Calculated properties

revPBE predicts that H2TiZr (space group Pm) has a computed band gap of 0.00 eV.
GGA-PBEsol predicts that the (110) surface of TaWMo (space group I4mm) (11.2 Å film) has a mean distance to the nearest neighbour of 2.682 Å, a distance between the film's outermost nuclei of 8.972 Å and a shortest distance between two atoms of 2.621 Å.
Experiment gives the (110) surface of SZn (F-43m) an ionisation energy of 7.5 eV ((110) face, photoemission). r²SCAN predicts that the zinc-blende SZn(110) surface (film 3.8 angstroms in thickness) has an ionization energy of 6.33 eV.
vdW-DF-C09 gives a sheet of Sn3GeS4Se4 (space group P3m1) (1 layer) (remark: doubtful) an electron affinity of 5.71 eV.
r2SCAN+D3(BJ) predicts that HfSSe (space group P2_1/m) has a hole mass (harmonic mean over directions) of 0.316 m_e.
optB88-vdW gives the AgAl(11-20) surface (space group R-3m) (film 8.8 angstroms in thickness) a density of states within about 0.2 eV of the Fermi level of 0.389 states/eV per atom.
PET-MAD-S 1.6 (machine-learned potential) gives AgF6PdRb2 (space group I4/mmm) an elastic constant C44 of 13.90 GPa.
GGA-PBEsol predicts that Ge2S5Se3Sn2 (space group Cm) has a mean distance from Sn to its 6 nearest neighbours of 2.599 Å and a mean distance from Ge to its 6 nearest neighbours of 2.497 Å.